With DFT-PBEsol, we obtain for Ba3Ag3AlCd2Ge6 (F222) an atomic volume of 22.7 A^3/atom.
With DFT-r2SCAN, we obtain for tetragonal Ru$_3$CoPtNi (P4mm) (using the Fe$_3$CoPtNi cell parameters) an electronic DOS in a window of about ±0.2 eV centered on the Fermi energy of 1.039 states/eV per atom, a spin polarization P close to the Fermi level of -8.60 % and a maximum site-projected spin moment of 1.436 μ_B.
With PBEsol+SOC, we obtain for tetragonal CoCu (P4/nmm) (10 GPa) a net magnetization of 0.74 μB per atom.
Calculations on rhombohedral Mn$_2$Co$_4$AlGe (R$\bar{3}$m) with optPBE-vdW yield an electronic DOS in a window of about ±0.2 eV centered on the Fermi energy of 0.414 states/eV per atom, a spin polarization P close to the Fermi level of 89.74 % and a maximum site-projected spin moment of 2.852 μ_B.
Calculations on hexagonal CaPdO$_3$ (P6$_3$/mmc) (8 GPa) with DFT (LDA) yield a m$_e$* of 0.79 m₀.
Calculations on rhombohedral AlGa$_3$O$_6$ (R3) (+3% biaxial strain parallel to (0001)) with DFT-r2SCAN yield an a-axis length of 5.086 Å, a lattice constant c of 13.09 Å, a calculated density of 5.644 g/cm3, an average nearest-neighbor distance of 1.939 Å, a shortest center-to-vertex distance in the Al coordination polyhedron of 1.911 Å and a maximum distance from Al to its first-shell neighbors of 1.990 Å.
With mBJ, we obtain for tetragonal Cs$_3$NbO$_4$ (I$\bar{4}$2m) (using the Rb$_3$NbO$_4$ cell parameters) a m$_e$* of 1.29 m₀.
With optB86b-vdW, we obtain for monoclinic Ca$_2$Ag$_2$ZnNi$_7$ (Pm) an electronic DOS in a window of about ±0.4 eV centered on the Fermi energy of 1.040 states/eV per atom.
With MACE-MPA-0 (machine-learned potential), we obtain for La2Ir4Si4ON (P4/mmm) a compression modulus of 177 GPa.
Calculations on trigonal Mg$_4$ZnHgAs$_4$ (P3m1) (-1.5% [0001] uniaxial strain) with DFT (LDA) yield a median optical transition energy of 2.921 eV, a strain energy per atom of 1.333 meV per atom and a uniaxial tensile stress (negative in compression) of -1.397 GPa.
Calculations on triclinic C$_{30}$H$_{36}$Br$_2$N$_2$O$_4$ (P$\bar{1}$) (1.5 GPa) with optB88-vdW (remark: doubtful) yield an orientationally averaged effective hole mass (harmonic average) of 2.312 m₀.
Calculations on orthorhombic CuAsS (Pbcn) with PET-OMat-S (machine-learned potential) yield a heat of formation of -0.17 eV atom⁻¹. Experimentally, CuAsS (Pnma) has a formation enthalpy of -64.11 kJ/mol (298 K, EMF with Cu+ solid electrolyte).
Calculations on tetragonal Sc$_3$Au$_2$Ga (P4/mmm) with WC yield an electronic DOS in a window of about ±0.2 eV centered on the Fermi energy of 0.672 states/eV per atom.
Calculations on LiAlC4N4 (P-43m) with DFT-PBEsol yield a m$_e$* of 2.15 m₀.
Calculations on tetragonal Sc$_2$TiPd (P4/mmm) with MS0 yield an electronic DOS in a window of about ±0.2 eV centered on the Fermi energy of 1.177 states/eV per atom and a mean carrier speed at the Fermi energy of 2.572 10⁵ m/s.
With SevenNet-l3i5 (machine-learned potential), we obtain for rhombohedral KPrS$_2$ (R$\bar{3}$m) (-1.6% biaxial strain parallel to (0001)) a strain energy per atom of 4.029 meV per atom and an average in-plane stress (tensile positive) of -1.431 GPa.